Simulation summary

r2SCAN run on MnP-type VS, -1.6% [100] uniaxial strain finished: cell parameter a = 5.754 Å, length of lattice vector b = 3.229 Å, lattice parameter c = 5.799 Å, crystallographic density Dx = 5.116 g/cm^3, mean distance to the closest neighbouring atom = 2.315 Å, distance from vanadium to the closest atom in its first coordination shell = 2.315 Å; vs observed: VS (Pnma): a = 5.854, b = 3.31, c = 5.825 Å (diffraction, on the paper's own axes); unstrained VS (phase not stated): density = 4.89 g/cm³
r2SCAN run on La₂Pt₄InSi₃ (P4̄m2, #115) finished: cell parameter a = 4.335 Å, lattice parameter c = 10.29 Å, crystallographic density Dx = 10.80 g/cm^3, mean distance to the closest neighbouring atom = 2.636 Å, distance from indium to the closest atom in its first coordination shell = 2.640 Å, longest In–X distance (X = first-shell neighbor) = 2.640 Å
PBEsol run on B2 MgY (Pm-3m) finished: cell parameter a = 3.757 Å, crystallographic density Dx = 3.545 g/cm^3, mean distance to the closest neighbouring atom = 3.254 Å; vs observed: a = 3.8 Å (cubic, phase in as-cast multiphase Mg-Ca-Mn-Zr-Y alloy, XRD)
r2SCAN run on La₅As₄Sb (Immm, #71) finished: cell parameter a = 4.425 Å, length of lattice vector b = 6.284 Å, lattice parameter c = 22.19 Å, crystallographic density Dx = 6.007 g/cm^3, mean distance to the closest neighbouring atom = 3.099 Å
PBEsol run on Np₂Ni₂In (P4/mbm, #127) (remark: not the ground state) finished: cell parameter a = 7.023 Å, lattice parameter c = 3.727 Å, crystallographic density Dx = 12.76 g/cm^3, mean distance to the closest neighbouring atom = 2.723 Å, distance from indium to the closest atom in its first coordination shell = 2.735 Å, longest In–X distance (X = first-shell neighbor) = 2.735 Å
HSE06 run on cubic K₃AlF₆ finished: cell parameter a = 8.622 Å, crystallographic density Dx = 2.677 g/cm^3, mean distance to the closest neighbouring atom = 2.133 Å, distance from fluorine to the closest atom in its first coordination shell = 1.813 Å, longest F–X distance (X = first-shell neighbor) = 1.813 Å
r2SCAN+rVV10 run on PbS₃ (P2₁/m, #11), at a pressure of 1.5 GPa finished: cell parameter a = 5.507 Å, length of lattice vector b = 4.023 Å, lattice parameter c = 8.961 Å, crystallographic density Dx = 5.284 g/cm^3, mean distance to the closest neighbouring atom = 2.287 Å, distance from sulfur to the closest atom in its first coordination shell = 1.890 Å
r2SCAN run on ZrTiCo₂ (Fm3̄m, #225) finished: cell parameter a = 6.211 Å, crystallographic density Dx = 7.124 g/cm^3, mean distance to the closest neighbouring atom = 2.689 Å, distance from zirconium to the closest atom in its first coordination shell = 2.689 Å, longest Zr–X distance (X = first-shell neighbor) = 2.689 Å
r2SCAN run on HgMgSeTe (Pmn21) finished: cell parameter a = 4.449 Å, length of lattice vector b = 8.863 Å, lattice parameter c = 6.240 Å, crystallographic density Dx = 5.823 g/cm^3, mean distance to the closest neighbouring atom = 2.673 Å
r2SCAN run on Hf₃Ta₂NbN₆ (P3m1, #156) finished: cell parameter a = 3.037 Å, lattice parameter c = 16.59 Å, crystallographic density Dx = 13.46 g/cm^3, mean distance to the closest neighbouring atom = 2.215 Å
r2SCAN run on GaAl₆P₂As₅ (Imm2, #44) finished: cell parameter a = 3.973 Å, length of lattice vector b = 3.974 Å, lattice parameter c = 39.26 Å, crystallographic density Dx = 3.580 g/cm^3, mean distance to the closest neighbouring atom = 2.427 Å
PBE+U run on LiCaFe₂F₇ (Imma, #74) finished: cell parameter a = 7.346 Å, length of lattice vector b = 7.470 Å, lattice parameter c = 10.42 Å
r2SCAN run on Nb₈Fe (Fmmm, #69), at a pressure of 2 GPa finished: cell parameter a = 4.555 Å, length of lattice vector b = 9.756 Å, lattice parameter c = 13.70 Å, crystallographic density Dx = 8.719 g/cm^3, mean distance to the closest neighbouring atom = 2.732 Å, distance from iron to the closest atom in its first coordination shell = 2.734 Å
r2SCAN+rVV10 run on CuAlOSe (P4/nmm, #129), at a pressure of 1 GPa finished: cell parameter a = 3.503 Å, lattice parameter c = 8.677 Å, crystallographic density Dx = 5.785 g/cm^3, mean distance to the closest neighbouring atom = 2.203 Å, distance from aluminum to the closest atom in its first coordination shell = 1.926 Å, longest Al–X distance (X = first-shell neighbor) = 1.926 Å
r2SCAN+D3(BJ) run on InSnTe (R-3m) finished: cell parameter a = 4.455 Å, lattice parameter c = 37.70 Å, crystallographic density Dx = 5.552 g/cm^3, mean distance to the closest neighbouring atom = 2.814 Å
r2SCAN run on Nb₂AlC MAX phase, +1.2% [112̄0] uniaxial strain finished: cell parameter a = 3.107 Å, lattice parameter c = 13.88 Å, crystallographic density Dx = 6.389 g/cm^3, mean distance to the closest neighbouring atom = 2.351 Å, distance from carbon to the closest atom in its first coordination shell = 2.180 Å, longest C–X distance (X = first-shell neighbor) = 2.192 Å; vs observed: unstrained Nb2AlC (MAX phase, P63/mmc): a = 3.1, c = 13.8 Å; unstrained Nb2AlC (P63/mmc): density = 6.34 g/cm³ (polycrystal)
PBEsol run on CoIn2TiO6 (R3), +1.5% biaxial strain in the (0001) plane finished: cell parameter a = 5.365 Å, lattice parameter c = 13.79 Å, crystallographic density Dx = 6.266 g/cm^3, mean distance to the closest neighbouring atom = 1.997 Å, distance from titanium to the closest atom in its first coordination shell = 1.910 Å, longest Ti–X distance (X = first-shell neighbor) = 2.092 Å
r2SCAN run on BaIn₂O₄ (P2₁/m, #11), biaxial ε∥ = +0.8%, (100) plane finished: cell parameter a = 6.368 Å, length of lattice vector b = 4.393 Å, lattice parameter c = 8.160 Å, crystallographic density Dx = 6.405 g/cm^3, mean distance to the closest neighbouring atom = 2.242 Å, distance from indium to the closest atom in its first coordination shell = 2.156 Å
r2SCAN run on Cd3SSe2 (P3m1), +2.4% uniaxial strain along [0001] finished: cell parameter a = 4.250 Å, lattice parameter c = 21.46 Å, crystallographic density Dx = 5.216 g/cm^3, mean distance to the closest neighbouring atom = 2.610 Å, distance from selenium to the closest atom in its first coordination shell = 2.647 Å, longest Se–X distance (X = first-shell neighbor) = 2.682 Å
r2SCAN run on HfWMn₄ (F4̄3m, #216), +1.5% [111] uniaxial strain finished: cell parameter a = 6.776 Å, crystallographic density Dx = 12.43 g/cm^3, mean distance to the closest neighbouring atom = 2.514 Å, distance from hafnium to the closest atom in its first coordination shell = 2.788 Å, longest Hf–X distance (X = first-shell neighbor) = 2.957 Å, average lateral strain = -0.476 %
PBEsol run on VZnGa (P6₃/mmc, #194), at a pressure of 6 GPa finished: cell parameter a = 4.136 Å, lattice parameter c = 5.380 Å, crystallographic density Dx = 7.753 g/cm^3, mean distance to the closest neighbouring atom = 2.489 Å, distance from zinc to the closest atom in its first coordination shell = 2.388 Å, longest Zn–X distance (X = first-shell neighbor) = 2.741 Å
rev-vdW-DF2 run on MnS₂ (P6₃mc, #186), biaxial ε∥ = -1.2%, (0001) plane finished: cell parameter a = 3.259 Å, lattice parameter c = 11.35 Å, crystallographic density Dx = 3.789 g/cm^3, mean distance to the closest neighbouring atom = 2.316 Å, distance from manganese to the closest atom in its first coordination shell = 2.314 Å, longest Mn–X distance (X = first-shell neighbor) = 2.319 Å; vs observed: unstrained MnS2 (cubic, Pa-3): density = 3.463 g/cm³
HSE06+D3 run on C₂₀H₈S₂ (P2₁/c, #14) finished: cell parameter a = 9.641 Å, length of lattice vector b = 4.440 Å, lattice parameter c = 17.00 Å, crystallographic density Dx = 1.583 g/cm^3, mean distance to the closest neighbouring atom = 1.248 Å, conventional-cell β = 115.7 degrees; vs observed: a = 9.659, b = 4.373 Å (single crystal, 173 K, single-crystal X-ray diffraction, on the paper's own axes)
r2SCAN run on Nb₃B₄ (Immm, #71), +1.2% [100] uniaxial strain finished: cell parameter a = 3.182 Å, length of lattice vector b = 3.290 Å, lattice parameter c = 14.07 Å, crystallographic density Dx = 7.259 g/cm^3, mean distance to the closest neighbouring atom = 2.074 Å, distance from boron to the closest atom in its first coordination shell = 1.804 Å; vs observed: Nb3B4 (Immm): a = 3.137, b = 3.305, c = 14.82 Å (diffraction, on the paper's own axes); unstrained Nb3B4 (Immm): density = 7.3 g/cm³
r2SCAN run on RuPtNi₃Al₅ (P4mm, #99) finished: cell parameter a = 2.957 Å, lattice parameter c = 14.41 Å, crystallographic density Dx = 8.001 g/cm^3, mean distance to the closest neighbouring atom = 2.519 Å
r2SCAN run on Ti₂V₂C₃ (C2/m, #12) finished: cell parameter a = 10.07 Å, length of lattice vector b = 3.025 Å, lattice parameter c = 5.121 Å, crystallographic density Dx = 5.127 g/cm^3, mean distance to the closest neighbouring atom = 2.038 Å, conventional-cell β = 104.0 degrees
HSE06 run on Rb2LaReN4 (I-4), at 1 GPa finished: cell parameter a = 6.286 Å, lattice parameter c = 8.608 Å, crystallographic density Dx = 5.391 g/cm^3, mean distance to the closest neighbouring atom = 2.182 Å, relative volume change = -2.653 %
PBEsol run on CaMnF6 (P312) finished: cell parameter a = 5.089 Å, lattice parameter c = 4.828 Å, crystallographic density Dx = 3.205 g/cm^3, mean distance to the closest neighbouring atom = 1.868 Å; vs observed: CaMnF6 (LiSbF6 type, R-3): density = 3.07 g/cm³ (powder, X-ray density)
PBEsol run on EuCa₆ (R3̄, #148) finished: cell parameter a = 16.13 Å, lattice parameter c = 3.715 Å, crystallographic density Dx = 2.336 g/cm^3, mean distance to the closest neighbouring atom = 3.715 Å, distance from europium to the closest atom in its first coordination shell = 3.715 Å, longest Eu–X distance (X = first-shell neighbor) = 3.725 Å
PBEsol run on Pd₆NiBi (P4/mmm, #123), -2% [001] uniaxial strain finished: cell parameter a = 4.011 Å, lattice parameter c = 7.547 Å, crystallographic density Dx = 12.39 g/cm^3, mean distance to the closest neighbouring atom = 2.706 Å, distance from palladium to the closest atom in its first coordination shell = 2.662 Å, longest Pd–X distance (X = first-shell neighbor) = 2.849 Å
rev-vdW-DF2 run on HfVSe₄ (P2₁/m, #11), non-spin-polarized finished: cell parameter a = 8.614 Å, length of lattice vector b = 3.527 Å, lattice parameter c = 8.758 Å, crystallographic density Dx = 6.807 g/cm^3, mean distance to the closest neighbouring atom = 2.546 Å
r2SCAN run on Ag₃PS₄ (Pmn2₁, #31) finished: cell parameter a = 7.615 Å, length of lattice vector b = 6.935 Å, lattice parameter c = 6.455 Å, crystallographic density Dx = 4.704 g/cm^3, mean distance to the closest neighbouring atom = 2.228 Å, distance from sulfur to the closest atom in its first coordination shell = 2.042 Å; vs observed: a = 7.647, b = 6.858, c = 6.506 Å (diffraction, on the paper's own axes)